- Ag2HgSiTe2Se2 (space group #5), vanadium on the silicon site: r2SCAN+rVV10, against HSE06's band edges defect donor level below the conduction band edge 0.70 eV, defect acceptor level above the valence band edge 0.74 eV, deepest defect level measured from the nearest band edge 0.31 eV, defect emission peak energy 0.51 eV, classical capture barrier 0.34 eV
- CaZr(BO3)2 (space group R-3), (10-14) surface, on: cation: r²SCAN (remark: with the H2O split) H2O adsorption energy at a metal or metalloid cation site -1.51 eV, H2O adsorption energy minus NH3 adsorption energy on a metal/metalloid cation -0.10 eV
- Cs2ZnZrSe4 (space group #70), (013) face: r²SCAN E_surf 0.16 J m⁻²
- Bi3TeS6 (space group #11), (10-2) face: r2SCAN+rVV10 E_surf 0.27 J m⁻²
- Pa4Al3 (space group #191), compare: mixture: PBEsol V_PBEsol 21.24 A^3/atom, E_f (PBEsol) -0.154 eV/atom
- Nb2Cr2C3 (space group #12): PBEsol total magnetic moment per atom 0.00 μ_B/atom
- In10SnS14 (space group #6): r²SCAN E_form -0.71 eV/atom
- Ca6SnO8 (space group Fm-3m): G0W0 with spin-orbit coupling theoretical electronic band gap 5.68 eV
- YPd4P2 (space group #136), (211) face: RPBE RPBE-calculated adsorption energy E_ads for CO -1.059 eV
- V5Si (space group #65): PBEsol shear modulus of elasticity 63 GPa, modulus of elasticity 171 GPa
- Cu2Ga2Te3S (space group C2), Mo on Cu's site: the study of a defect (r2SCAN+rVV10, along one configuration coordinate) full width at half-maximum (FWHM) of the defect-related PL band at 300 K 0.22 eV, HR factor of the defect 7.5
- MgHgCd2Se4 (space group I-42m): HSEsol total magnetic moment per atom 0.00 μ_B/atom
- Sr2VN3 (space group #15): HSE06 theoretical direct gap E_g^dir 2.58 eV, theoretical E_gap with SO coupling 2.58 eV
- ZrNb2 (space group I4/mmm), (110) surface, slab: large: RPBE RPBE-calculated hydrogen adsorption energy ΔE_H* -0.843 eV
- double perovskite Ba2ScTaO6: HSE06 theoretical direct gap E_g^dir 4.70 eV, theoretical E_gap with SO coupling 4.63 eV, volumetric mass density 7.13 g/cm³, energy above the convex hull of competing phases -88 meV atom⁻¹ [lab value: band gap 4.66 eV (powder, diffuse reflectance)]
- Ba7SrRu16O48 (space group P-31m): r²SCAN total magnetic moment per atom 0.00 μ_B/atom
- tetrarooseveltite (BiAsO4): r²SCAN volumetric mass density 7.60 g/cm³, energy above the convex hull of competing phases -136 meV atom⁻¹, atomization energy per atom 4.18 eV/atom [lab value: density 7.64 g/cm³ (tetrarooseveltite, scheelite type, from X-ray cell)]
- V3Si2 (space group P4/mbm), (211) surface: PBEsol workfunction 4.54 eV
- Y8MnNi8Bi7 (space group #216), (112) face: r²SCAN E_surf 1.34 J m⁻²
- CdAlSbTe (space group #160): r²SCAN optical dielectric constant calculated with r2SCAN 8.99
- ThCr2Si2-type YIr2Si2: PBEsol shear modulus of elasticity 112 GPa, modulus of elasticity 282 GPa
- hematite (Fe2O3), ion: Cu, by: interstitial, directions: 1: a learned potential (on structures that it relaxed and DFT didn't) lowest barrier to long-range interstitial Cu migration from a machine-learned interatomic potential 1.863 eV
- Ag2CdSnSe2S2 (space group #5), (100) face: r2SCAN+rVV10 ionization potential 5.44 eV
- ordered Cd0.25Zn0.75S (space group #215): G₀W₀@r2SCAN quasi-particle gap from single-shot GW 3.26 eV [lab value: Cd0.25Zn0.75S (alloy, P63mc): band gap 3.2 eV (film, optical absorption)]
- Cd3(AsO4)2 (space group P21/c), (100) surface: r2SCAN+rVV10 E_surf 0.80 J m⁻²
- RaCa7Nb8O24(O2)4 (space group P1): r²SCAN total magnetic moment per atom 0.00 μ_B/atom
- La11Au12GeBi16 (space group #1): HSEsol volumetric mass density 11.31 g/cm³, energy above the convex hull of competing phases 40 meV atom⁻¹
- Ti8O9 (space group #12), (11-1) face: r²SCAN (remark: perhaps lowered by a distortion) E_surf 1.30 J m⁻²
- InGaAl2O6 (space group #15): r2SCAN+rVV10 shear modulus of elasticity 66 GPa, modulus of elasticity 168 GPa
- Fe3Pt4Al (space group #47): r²SCAN total magnetic moment per atom 1.33 μ_B/atom
- Sc8PtAu2 (space group #12): HSE06 theoretical electronic band gap 0.00 eV
- BeP2 (space group #141), (211) face: r²SCAN E_surf 0.99 J m⁻²